{"compound": "2H-MoSe2", "space_group": "P63/mmc", "method": "r²SCAN+rVV10", "r2SCAN-BTE κl ∥ a at room temperature [W/(m·K)]": 49.07, "lattice thermal conductivity along the b axis at room temperature (BTE, r2SCAN) [W/(m·K)]": 49.07, "c-axis lattice thermal conductivity at room temperature from the Boltzmann transport equation with r2SCAN [W/(m·K)]": 1.64, "phonon mean free path at 50% cumulative lattice thermal conductivity at room temperature (BTE, r2SCAN) [nm]": 124.4, "average lattice thermal conductivity κL at room temperature without isotope scattering (Boltzmann transport equation, r2SCAN) [W/(m·K)]": 36.04, "Γ_4ph/Γ_total of heat-carrying phonons at room temperature (r2SCAN, BTE) [%]": 2.3, "measured": "thermal conductivity 35 W/(m K) (in the basal plane, 295 K, time-domain thermoreflectance), thermal conductivity 2.5 W/(m K) (along c, 295 K, time-domain thermoreflectance)"}
{"compound": "Ga₄CdAs₄S", "space_group": "R3m, rhombohedral", "method": "r²SCAN+rVV10", "r2SCAN-BTE κl ∥ a at room temperature [W/(m·K)]": 18.45, "lattice thermal conductivity along the b axis at room temperature (BTE, r2SCAN) [W/(m·K)]": 18.45, "c-axis lattice thermal conductivity at room temperature from the Boltzmann transport equation with r2SCAN [W/(m·K)]": 9.05, "phonon mean free path at 50% cumulative lattice thermal conductivity at room temperature (BTE, r2SCAN) [nm]": 79.8, "average lattice thermal conductivity κL at room temperature without isotope scattering (Boltzmann transport equation, r2SCAN) [W/(m·K)]": 15.68, "Γ_4ph/Γ_total of heat-carrying phonons at room temperature (r2SCAN, BTE) [%]": 15.3}
{"compound": "PaLuO₄", "space_group": "P4/mmm, tetragonal", "method": "DFT-r2SCAN", "r2SCAN-BTE κl ∥ a at room temperature [W/(m·K)]": 10.91, "lattice thermal conductivity along the b axis at room temperature (BTE, r2SCAN) [W/(m·K)]": 10.91, "c-axis lattice thermal conductivity at room temperature from the Boltzmann transport equation with r2SCAN [W/(m·K)]": 9.29, "phonon mean free path at 50% cumulative lattice thermal conductivity at room temperature (BTE, r2SCAN) [nm]": 8.6, "average lattice thermal conductivity κL at room temperature without isotope scattering (Boltzmann transport equation, r2SCAN) [W/(m·K)]": 10.38, "Γ_4ph/Γ_total of heat-carrying phonons at room temperature (r2SCAN, BTE) [%]": 4.1}
{"compound": "InMgAgSe₃", "space_group": "Cm, monoclinic", "method": "r²SCAN+rVV10", "r2SCAN-BTE κl ∥ a at room temperature [W/(m·K)]": 1.06, "lattice thermal conductivity along the b axis at room temperature (BTE, r2SCAN) [W/(m·K)]": 1.52, "c-axis lattice thermal conductivity at room temperature from the Boltzmann transport equation with r2SCAN [W/(m·K)]": 0.98, "phonon mean free path at 50% cumulative lattice thermal conductivity at room temperature (BTE, r2SCAN) [nm]": 16.0, "average lattice thermal conductivity κL at room temperature without isotope scattering (Boltzmann transport equation, r2SCAN) [W/(m·K)]": 1.20, "Γ_4ph/Γ_total of heat-carrying phonons at room temperature (r2SCAN, BTE) [%]": 37.0}
{"compound": "InCdPS", "space_group": "R3m, rhombohedral", "method": "DFT-r2SCAN", "r2SCAN-BTE κl ∥ a at room temperature [W/(m·K)]": 18.90, "lattice thermal conductivity along the b axis at room temperature (BTE, r2SCAN) [W/(m·K)]": 18.90, "c-axis lattice thermal conductivity at room temperature from the Boltzmann transport equation with r2SCAN [W/(m·K)]": 17.74, "phonon mean free path at 50% cumulative lattice thermal conductivity at room temperature (BTE, r2SCAN) [nm]": 222.1, "average lattice thermal conductivity κL at room temperature without isotope scattering (Boltzmann transport equation, r2SCAN) [W/(m·K)]": 19.13, "Γ_4ph/Γ_total of heat-carrying phonons at room temperature (r2SCAN, BTE) [%]": 23.0}
{"compound": "Zn₃LiNaO₄", "space_group": "Cm, monoclinic", "method": "DFT-r2SCAN", "r2SCAN-BTE κl ∥ a at room temperature [W/(m·K)]": 2.78, "lattice thermal conductivity along the b axis at room temperature (BTE, r2SCAN) [W/(m·K)]": 3.85, "c-axis lattice thermal conductivity at room temperature from the Boltzmann transport equation with r2SCAN [W/(m·K)]": 2.69, "phonon mean free path at 50% cumulative lattice thermal conductivity at room temperature (BTE, r2SCAN) [nm]": 18.6, "average lattice thermal conductivity κL at room temperature without isotope scattering (Boltzmann transport equation, r2SCAN) [W/(m·K)]": 3.25, "Γ_4ph/Γ_total of heat-carrying phonons at room temperature (r2SCAN, BTE) [%]": 16.1}
{"compound": "MoSmO₄Cl", "space_group": "C2/m, monoclinic", "method": "DFT-r2SCAN", "r2SCAN-BTE κl ∥ a at room temperature [W/(m·K)]": 1.77, "lattice thermal conductivity along the b axis at room temperature (BTE, r2SCAN) [W/(m·K)]": 1.75, "c-axis lattice thermal conductivity at room temperature from the Boltzmann transport equation with r2SCAN [W/(m·K)]": 1.94, "phonon mean free path at 50% cumulative lattice thermal conductivity at room temperature (BTE, r2SCAN) [nm]": 14.1, "average lattice thermal conductivity κL at room temperature without isotope scattering (Boltzmann transport equation, r2SCAN) [W/(m·K)]": 1.87, "Γ_4ph/Γ_total of heat-carrying phonons at room temperature (r2SCAN, BTE) [%]": 25.4}
{"compound": "BaNb2O6", "space_group": "Pbam", "method": "DFT-r2SCAN", "r2SCAN-BTE κl ∥ a at room temperature [W/(m·K)]": 2.20, "lattice thermal conductivity along the b axis at room temperature (BTE, r2SCAN) [W/(m·K)]": 1.89, "c-axis lattice thermal conductivity at room temperature from the Boltzmann transport equation with r2SCAN [W/(m·K)]": 6.88, "phonon mean free path at 50% cumulative lattice thermal conductivity at room temperature (BTE, r2SCAN) [nm]": 5.4, "average lattice thermal conductivity κL at room temperature without isotope scattering (Boltzmann transport equation, r2SCAN) [W/(m·K)]": 3.66, "Γ_4ph/Γ_total of heat-carrying phonons at room temperature (r2SCAN, BTE) [%]": 9.6}
{"compound": "HfZrO4", "space_group": "P21/c", "method": "DFT-r2SCAN", "r2SCAN-BTE κl ∥ a at room temperature [W/(m·K)]": 13.94, "lattice thermal conductivity along the b axis at room temperature (BTE, r2SCAN) [W/(m·K)]": 12.85, "c-axis lattice thermal conductivity at room temperature from the Boltzmann transport equation with r2SCAN [W/(m·K)]": 15.25, "phonon mean free path at 50% cumulative lattice thermal conductivity at room temperature (BTE, r2SCAN) [nm]": 32.4, "average lattice thermal conductivity κL at room temperature without isotope scattering (Boltzmann transport equation, r2SCAN) [W/(m·K)]": 14.57, "Γ_4ph/Γ_total of heat-carrying phonons at room temperature (r2SCAN, BTE) [%]": 5.6}
{"compound": "ordered In₀.₅Al₀.₅Sb", "space_group": "P4̄m2, tetragonal", "method": "DFT-r2SCAN", "r2SCAN-BTE κl ∥ a at room temperature [W/(m·K)]": 18.45, "lattice thermal conductivity along the b axis at room temperature (BTE, r2SCAN) [W/(m·K)]": 18.45, "c-axis lattice thermal conductivity at room temperature from the Boltzmann transport equation with r2SCAN [W/(m·K)]": 14.25, "phonon mean free path at 50% cumulative lattice thermal conductivity at room temperature (BTE, r2SCAN) [nm]": 227.2, "average lattice thermal conductivity κL at room temperature without isotope scattering (Boltzmann transport equation, r2SCAN) [W/(m·K)]": 17.19, "Γ_4ph/Γ_total of heat-carrying phonons at room temperature (r2SCAN, BTE) [%]": 15.8}
{"compound": "pyrochlore Ta₂Cd₂O₇", "method": "DFT-r2SCAN", "r2SCAN-BTE κl ∥ a at room temperature [W/(m·K)]": 2.14, "lattice thermal conductivity along the b axis at room temperature (BTE, r2SCAN) [W/(m·K)]": 2.14, "c-axis lattice thermal conductivity at room temperature from the Boltzmann transport equation with r2SCAN [W/(m·K)]": 2.14, "phonon mean free path at 50% cumulative lattice thermal conductivity at room temperature (BTE, r2SCAN) [nm]": 2.7, "average lattice thermal conductivity κL at room temperature without isotope scattering (Boltzmann transport equation, r2SCAN) [W/(m·K)]": 2.15, "Γ_4ph/Γ_total of heat-carrying phonons at room temperature (r2SCAN, BTE) [%]": 27.4}
{"compound": "cobaltite (CoAsS)", "method": "DFT-r2SCAN", "r2SCAN-BTE κl ∥ a at room temperature [W/(m·K)]": 29.59, "lattice thermal conductivity along the b axis at room temperature (BTE, r2SCAN) [W/(m·K)]": 26.54, "c-axis lattice thermal conductivity at room temperature from the Boltzmann transport equation with r2SCAN [W/(m·K)]": 32.02, "phonon mean free path at 50% cumulative lattice thermal conductivity at room temperature (BTE, r2SCAN) [nm]": 75.7, "average lattice thermal conductivity κL at room temperature without isotope scattering (Boltzmann transport equation, r2SCAN) [W/(m·K)]": 29.57, "Γ_4ph/Γ_total of heat-carrying phonons at room temperature (r2SCAN, BTE) [%]": 3.2}